{"compound": "(312)-oriented SiZr2 surface", "space_group": "I4/mcm, no. 140", "method": "r²SCAN+rVV10", "E_vac − EF [eV]": 3.77}
{"compound": "CoCuGe2Mn", "space_group": "Pmma, no. 51", "method": "r2SCAN", "net magnetization [μ_B/atom]": 0.00}
{"compound": "PKU-5 (Al4B6O15)", "system": "(40-41) surface", "method": "r2SCAN", "remark": "may be polar", "γ_surf [J m-2]": 1.41}
{"compound": "Nd5AsS4", "space_group": "I4/m", "method": "r2SCAN", "bulk modulus B [GPa]": 88}
{"compound": "In5Pt2Sr", "space_group": "Immm, no. 71", "method": "r2SCAN", "ΔHf [eV/atom]": -0.64}
{"compound": "PrRh2P2", "space_group": "P4/nmm", "method": "RPBE", "remark": "−0.75 eV on another face", "RPBE adsorption energy difference E_ads(H) − E_ads(N) [eV]": -0.199}
{"compound": "O40Pd8Se15Si", "space_group": "P1, no. 1", "method": "HSE06+D3", "theoretical energy band gap [eV]": 2.70}
{"compound": "(01-11)-oriented Ga3O7P surface", "space_group": "R3m, no. 160", "method": "r²SCAN+rVV10", "γ_surf [J m-2]": 1.67}
{"compound": "Ni2HfGa", "space_group": "Fm-3m", "method": "r2SCAN", "modulus of elasticity in shear [GPa]": 40, "Young's modulus (Y) [GPa]": 112}
{"compound": "GaN2Zr4", "space_group": "Cmcm, no. 63", "method": "r²SCAN+rVV10", "ΔHf [eV/atom]": -1.42}
{"compound": "AlIn3P4", "space_group": "I-42m, no. 121", "method": "r2SCAN", "mass density [g/cm³]": 4.23, "energy above the lowest-energy combination of other phases [meV/atom]": 3, "cohesion energy [eV/atom]": 3.51}
{"compound": "Pt3Zn2", "space_group": "P-3m1", "system": "(10-11) surface", "method": "RPBE", "remark": "on (10−11), next to Pt and Zn, at a higher saddle than the lowest, with the bond at 1.40 Å", "ETS for O2 dissociation in RPBE [eV]": 0.00}
{"compound": "ZnPbBiAs", "space_group": "R3m", "system": "(11-20) surface", "method": "RPBE", "γ_surf [J m-2]": 0.06}
{"compound": "orthorhombic inverse perovskite Ca3GeO", "space_group": "Pnma, no. 62", "method": "HSE06", "theoretical energy band gap [eV]": 0.64, "experimental value": "Ca3GeO (Imma): band gap 0.8 eV (powder, diffuse reflectance)"}
{"compound": "(001)-oriented Cu3RhSm4 surface", "space_group": "Pmm2, no. 25", "method": "r2SCAN", "remark": "on the first side of (001), nearest to Sm, at a higher saddle than the lowest, with the bond at 1.27 Å", "ETS(CO2 dissociation, r²SCAN) [eV]": -2.15}
{"compound": "BiNaTe2", "space_group": "R-3m, no. 166", "system": "neutral tellurium vacancy defect (VTe), Te-rich", "method": "r2SCAN", "ΔEf [eV]": 2.10}